Calculated properties

formula  space group  case  theory  remark  result  measured
IrAl3Cu2  P4mm  at 1.5 GPa  WC  -  density of states within about 0.2 eV of the Fermi level 0.386 states/eV per atom  -
Al₆AsN₅  #8  -  DFT-HSE06  -  calculated smallest direct gap 0.768 eV  -
WMo  R3  -2.4% biaxial strain in the (10-10) plane  DFT-PBEsol  -  volume 15 Å³/atom  -
Ga₄S₃Se  #156  +2.4% [1-100] uniaxial strain  HSE06@PBE  -  calculated smallest direct gap 1.901 eV  -
N₂VZr  #123  -  DFT-PBE  not the ground state  volume 11 Å³/atom  -
BiLi₂NbO₆  #146  -1.5% (0001) biaxial strain  DFT-PBEsol  -  strain normal to the (0001) plane 1.031 %  -
AuBr  -  isolated sheet, uniaxial strain of +6% in the sheet plane, transverse to the shortest primitive vector  DFT (LDA)  -  electron affinity 3.4 eV  -
orthorhombic perovskite GeMgO₃  -  +1% biaxial strain in (001), no Poisson relaxation  DFT-PBEsol  without LO-TO splitting  top optical phonon 720 cm-1  unstrained GeMgO3 (R-3): highest zone-centre phonon = 719 cm⁻¹ (powder, 293 K, Raman spectroscopy)
Al₂GaInP₄  #156  +3% (0001) biaxial strain  PET-OMat-S (machine-learned potential)  -  volume 23 Å³/atom  -
LaNi2As2  P4/nmm  -3.6% biaxial strain in the (001) plane, other dimensions held  PET-OMat-S (machine-learned potential)  -  energy relative to the unstrained cell 37.96 meV/atom; mean in-plane stress, positive in tension -10.76 GPa  -
Ru2FeSi  Fm-3m  -  BLYP  -  density of states within about 0.2 eV of the Fermi level 0.589 states/eV per atom; mean Fermi velocity 3.433 10⁵ m/s; spin polarisation near the Fermi level 65.38 %; largest spin moment on one atom 3.047 μB  ordered moment = 3.7 μB (Heusler, L21/B2, for Fe, 4.2 K)
SnGeO4  I41/a  -  DFT-PBEsol  -  lattice constant a 4.825 Å; lattice constant c 10.71 Å; density 6.800 g/cm³; mean distance to the nearest neighbour 1.839 Å  -
B₂S₂Te  #109  -3.6% [110] uniaxial strain, lateral dimensions fixed  DFT-PBE  -  calculated smallest direct gap 1.639 eV  -
4H-Ge  P63/mmc  -1.5% biaxial strain in the (10-10) plane  DFT-PBEsol  -  volume 22 Å³/atom  unstrained Ge (Fd-3m): volume = 22.64 Å³/atom (298 K, diffraction)
HfN₂Ti  #187  -  PET-OMat-S (machine-learned potential)  -  elastic constant C44 86.46 GPa; Poisson's ratio (Hill average) 0.277; longitudinal speed of sound in a polycrystal 6.477 km/s; transverse speed of sound in a polycrystal 3.596 km/s; elastic Debye temperature 541.0 K  -
Ge₂SbTe₅Y  #156  -  DFT (LDA)  -  hole mass (harmonic mean over directions) 0.158 m_e  -
Au₆Cs₄S₅  #157  +1% [0001] uniaxial strain  HSE06@PBE  -  calculated smallest direct gap 3.162 eV  -
Al₂AsSb  #156  -  DFT-HSE06  -  calculated band gap 0.9 eV  -
Bi₂CaMg₂  #164  at the lattice parameters of CaMg₂Sb₂  WC  -  shear modulus (Hill average) 27.41 GPa; Young's modulus (Hill average) 69.39 GPa; elastic constant C11 87.32 GPa; elastic constant C12 36.21 GPa; elastic constant C13 31.20 GPa  -
O₂Si  #9  +2% [010] uniaxial strain  non-SCC DFTB (tight binding)  -  volume 15 Å³/atom  unstrained O2Si (Cc): volume = 14.65 Å³/atom (diffraction)
Al₃Cu₃Ru₄  #12  +1.5% (001) biaxial strain  PET-OMAD-S (machine-learned potential)  -  energy relative to the unstrained cell 2.640 meV/atom; mean in-plane stress, positive in tension 2.242 GPa  -
Ge₃Sn  #186  -  DFT-PBEsol  -  volume 26 Å³/atom  -
fluorite IrO₂  #225  -  SevenNet-0 (machine-learned potential)  doubtful: the cell is unstable against strain in DFT  shear modulus (Hill average) 78.01 GPa; Young's modulus (Hill average) 215.8 GPa; elastic constant C11 462.6 GPa; elastic constant C12 230.8 GPa; elastic constant C44 59.55 GPa; Poisson's ratio (Hill average) 0.383  -
CNY  #12  -  HSEsol  -  calculated smallest direct gap 2.197 eV  -
VSeTe  P-6m2  -3.6% biaxial strain in the (0001) plane  rev-vdW-DF2  -  strain normal to the (0001) plane 3.266 %  -
BiSbTe₃  #11  -  PBE+D3(BJ)  -  volume 33 Å³/atom  -
8H-SZn  -  -4.5% (0001) biaxial strain  Stillinger-Weber (force field)  -  energy relative to the unstrained cell 49.84 meV/atom; mean in-plane stress, positive in tension -11.86 GPa  -
Pb3C2Ge  P3m1  -  DFT-r2SCAN  doubtful: it includes the strain energy of another functional's geometry  energy of formation 1.1 eV/atom  -
SeSn  -  isolated sheet, under an in-plane biaxial strain of +2%  PW91  -  electron affinity 3.5 eV  -
Br₆K₂Se  #225  -  DFT-PBEsol  doubtful  hole mass (harmonic mean over directions) 0.960 m_e  -
C₈GeSi₇  #156  -  DFT-PBE  -  calculated band gap 1.9 eV  -
Al4Se3S  P3m1  -  r2SCAN+rVV10  without LO-TO splitting  top optical phonon 474 cm-1  -